## AuCoCu2Sn4 (P3m1), at 1.5 GPa
DFT-PBE results
V/N: 19.3 Å³/atom

## Cl5CsPb2 (I4/mcm)
HSE06@PBE results
calculated E_g^dir: 4.963 eV

## rhombohedral antimony triselenide
r2SCAN+rVV10 results
remark: without LO-TO splitting
highest Γ-point phonon frequency: 211 1/cm
measured: Sb2Se3 (Pnma): highest zone-centre phonon = 213 cm⁻¹ (at 300 K, by Raman spectroscopy, on a single crystal)

## ordered MoS1.5Se0.5, nanosheet
HSEsol results
calculated energy band gap: 2.22 eV

## NaBaCeAsO6 (F-43m)
DFT-PBEsol results
calculated energy band gap: 1.77 eV

## GaGdRh (Pnma)
PBE+U results
ΔE_f: -0.83 eV atom⁻¹

## Ga2Mg4O7 (P63/mmc), at 8 GPa
DFT-PBEsol results
electron effective mass m*: 0.31 m_0

## CaO6PbRu2 (I-42m)
WC results
remark: doubtful: it includes the strain energy of another functional's geometry
ΔE_f: -1.43 eV atom⁻¹

## selenium (Se) (P3121), -0.75% biaxial strain in the (0001) plane
revPBE+D3(BJ) results
E(ε) − E(0): 0.299 meV atom⁻¹
avg. in-plane stress (+ = tension): -0.236 GPa

## M'-yttrium tantalate
DFT-PBE results
remark: without LO-TO splitting
highest Γ-point phonon frequency: 788 1/cm
measured: highest zone-centre phonon = 818 cm⁻¹ (M' (modified monoclinic), powder, Raman-active modes only, Raman spectroscopy)

## MoSTe, nanosheet, +2% uniaxial strain along a shortest lattice vector, other dimensions held
LDA (VWN) results
direction-averaged hole mass m_h (harmonic mean): 3.335 m_0

## MoSeTe, nanosheet, +1.5% uniaxial strain in its plane, at right angles to a shortest lattice vector, other dimensions held
rSCAN results
remark: doubtful
ionization potential (IP): 5.82 eV

## Al2BGaN4 (Pm)
DFT-r2SCAN results
electron effective mass m*: 0.32 m_0

## BiS3Sb, nanosheet
DFT-PBE results
remark: doubtful
electron affinity χ: 5.28 eV

## TaW (Cmmm), -3% uniaxial strain along [010]
rSCAN results
N(E) within ~0.2 eV of E_F: 0.756 states/eV per atom
average electron speed at the Fermi level: 6.328 10⁵ m/s

## NaLaHf2O6 (I-42m), +2% biaxial strain in the (110) plane, other dimensions held
DFT-PBE results
electron effective mass m*: 1.65 m_0

## InScN2 (P4/mmm)
MACE-MPA-0 (machine-learned potential) results
bulk modulus: 181 GPa

## CrNbS4 (Cmmm), -2% uniaxial strain along [001]
DFT-PBEsol results
N(E) within ~0.2 eV of E_F: 0.536 states/eV per atom
electron spin polarization in an energy window around E_F: 20.42 %
maximum local spin moment: 2.014 μB
E(ε) − E(0): 3.011 meV atom⁻¹
applied uniaxial stress (σ > 0 for tension): -2.417 GPa

## alpha-quartz silicon dioxide
GLLB-SC results
calculated E_g^dir: 10.20 eV
measured: SiO2 (P42/mnm): optical gap = 8.75 eV (single crystal, 290 K, optical absorption threshold)

## GeO6PbSi (P2)
DFT-PBE results
electron effective mass m*: 0.69 m_0

## Nb2O9Pb3Zr (Pm)
SevenNet-l3i5 (machine-learned potential) results
isotropic shear modulus μ (Hill approximation): 49.22 GPa
isotropic Young's modulus in the Voigt–Reuss–Hill (VRH) scheme: 129.2 GPa
VRH Poisson's ratio: 0.313
longitudinal wave velocity of the polycrystalline aggregate: 4.742 km/s
transverse elastic wave velocity in the polycrystal: 2.474 km/s
Θ_D (elastic): 339.1 K

## titania (TiO2) (P3221)
HSEsol results
calculated energy band gap: 4.93 eV
measured: TiO2 (TiO2(B)): band gap = 3.0 eV (n-type)

## AlNaTe2 (I4/mcm)
DFT-PBEsol results
isotropic shear modulus μ (Hill approximation): 8.98 GPa
isotropic Young's modulus in the Voigt–Reuss–Hill (VRH) scheme: 24.11 GPa
elastic stiffness coefficient c11: 29.59 GPa
elastic stiffness coefficient c12: 27.34 GPa
elastic stiffness coefficient c13: 11.03 GPa

## InScSe2Te, nanosheet
DFT-PBE results
calculated energy band gap: 0.35 eV